Simulation summary

Within MS0, TiAu2Al (space group P4/mmm) is found to have a net moment of 0.3 μB per atom. Within r2SCAN+D3(BJ)-ATM, an oxygen substitutional on fluorine (O_F) (next to 8 F, 1 La, 1 Na and 2 Sr) in NaSrLaF6 (space group P3) (with 16.7% oxygen) is found to have a net spin moment of the cell of 1 μB and a largest spin moment on one atom of 0.910 μB. A neutral silicon-on-tellurium antisite defect (Si_Te) in a sheet of YSiTe3 (calculated in a cell of 40 atoms) was studied in HSE06, where its ionization potential equals 6.0 eV. Within PET-OMat-S (machine-learned potential), Ta3W3SiGe2 (space group P-6) is found to have a bulk modulus of 224 GPa. Within r²SCAN, a neutral zirconium-on-bismuth antisite defect (Zr_Bi) in Hf3Zr3AlBi2 (space group P-62m) (calculated in a cell of 27 atoms) is found to have a density of states within about 0.4 eV of the Fermi level of 0.599 states/eV per atom. The (10-10) surface plane of Mg2Ir3Sb (space group P-3m1) (film 11.5 angstroms in thickness) was studied in HSE06 (remark: doubtful: it includes the strain energy of another functional's geometry), where its surface energy equals 1.7 J/m². Within r2SCAN+D3(BJ), a sheet of WMoVSe6 (space group Cm) (2 layers thick) is found to have an electron affinity of 5.2 eV. The (010) surface plane of Ba2CN2Br2 (space group C2/m) (film 4.6 angstroms in thickness) was studied in HSE06, where its surface energy equals 0.3 J/m². Within HSE06, PtPdSi (space group P4/nmm) is found to have a density of states within about 0.4 eV of the Fermi level of 0.160 states/eV per atom. Within MACE-MPA-0 (machine-learned potential), a neutral hafnium monovacancy (V_Hf) in Hf3Zr3TaN8 (space group R-3m) (vs. pure elements, 30 atoms/cell) is found to have a defect formation energy of 3.5 eV. Within HSE06, the (100) surface plane of ordered W0.75Mo0.25C (space group Imm2) (film 5.8 angstroms in thickness) (remark: doubtful: it includes the strain energy of another functional's geometry) is found to have a surface energy of 4.1 J/m². The (101) surface plane of Ta2Ge (space group I4/mcm) (film 8.0 angstroms in thickness) was studied in PBEsol, where its surface energy equals 2.3 J/m². PdNi4 (space group I4/mmm) was studied in r²SCAN, where its volume equals 12 Å³ per atom. A neutral carbon monovacancy (v_C) in Zr2VCN2 (space group P3m1) (calculated in a cell of 24 atoms) was studied in HSE06 (remark: doubtful), where its net spin moment of the cell equals 0.326 μB and its largest spin moment on one atom equals 1.915 μB. A neutral tantalum monovacancy (V_Ta) in Ta3Ni (space group Pm-3n) (Ni-rich environment, 32 atoms per supercell) was studied in HSE06 (remark: doubtful: it includes the strain energy of another functional's geometry), where its defect formation energy equals 2.4 eV. Within HSE06, LaScO3 (space group R-3c) is found to have a volume of 13 Å³ per atom. Experimentally, LaScO3 (Pnma) has a volume of 13.31 Å³/atom (diffraction). Lu2Ni2In (space group P4/mbm) was studied in HSE06, where its density of states within about 0.4 eV of the Fermi level equals 0.435 states/eV per atom. The (010) surface plane of SrInClBr2 (space group P2_1/m) (film 9.4 angstroms in thickness) was studied in HSE06, where its mean distance to the nearest neighbour equals 2.960 Å, its distance between the film's outermost nuclei equals 8.171 Å and its shortest distance between two atoms equals 2.844 Å. Cr substituting for Si (site 3 of 4) in SnSi2N4 (space group Pm) (1 in 8) was studied in r²SCAN (remark: doubtful: two programs disagree under PBEsol), where its largest spin moment on one atom equals 1.846 μB. Within HSE03, Cd3Hg2S2Te3 (space group Cm) is found to have a theoretical band gap of 0.4 eV. Within HSE06, the (110) surface plane of Ga-III (space group I4/mmm) (film 10.0 angstroms in thickness) is found to have a theoretical band gap of 0.0 eV. Experiment gives bulk Ga (phase not stated) a band gap of 0 eV (a metal, no gap). Within PET-OMat-S (machine-learned potential), Fe2Co4NiPd3 (space group P1) is found to have a volume of 13 Å³ per atom. YbAuSb (space group P6_3mc) was studied in PBEsol, where its volume equals 23 Å³ per atom. In experiments on it, the volume is 22.87 Å³/atom (diffraction). Within HSE06, ordered Al0.75In0.25N (space group Pm-3m) is found to have a shear modulus (Hill average) of 178.4 GPa, a Young's modulus (Hill average) of 432.9 GPa, an energy of mixing from InN and AlN in the Fm-3m structure of 275.5 meV/atom, a Poisson's ratio (Hill average) of 0.213, a longitudinal speed of sound in a polycrystal of 9.444 km/s and a transverse speed of sound in a polycrystal of 5.702 km/s. Within HSE06, the (100) surface plane of Pd5Au2Te (space group I4/mmm) (film 10.2 angstroms in thickness) is found to have a density of states within about 0.2 eV of the Fermi level of 0.435 states/eV per atom. An iron substitutional on iridium (Fe_Ir) (site 1 of 3) in Ir5Al (space group Cmmm) (1 of 30 replaced) was studied in LDA (remark: doubtful: it includes the strain energy of another functional's geometry), where its substitution energy equals 0.4 eV. Within HSE06, MgLa4Cu (space group P4/mmm) is found to have a density of states within about 0.2 eV of the Fermi level of 1.047 states/eV per atom. ordered Hg0.4Zn0.6Te (space group Cm) was studied in Stillinger-Weber (force field), where its bulk modulus equals 48 GPa. Within vdW-DF-cx, a neutral tin self-interstitial (Sn_i) in Sn2Pt2S3Se5 (space group P3m1) (vs. pure elements, 48 atoms/cell) (remark: doubtful: it includes the strain energy of another functional's geometry) is found to have a defect formation energy of 0.4 eV. Within r2SCAN+rVV10, Zr substituting for In (4-fold site) in In3AlSe6 (space group Cm) (1 in 12) is found to have a theoretical gap between filled and empty levels of 0.000 eV. Ti6V6MnCu2 (space group Fmmm) was studied in HISS (remark: doubtful: it includes the strain energy of another functional's geometry), where its energy of mixing from Ti2V2Mn and Ti2V2Cu in the I4/mmm structure equals 25.34 meV/atom. Within HSE06, a neutral magnesium monovacancy (V_Mg) in MgRuCoGe (space group F-43m) (calculated in a cell of 32 atoms) is found to have a density of states within about 0.4 eV of the Fermi level of 0.337 states/eV per atom.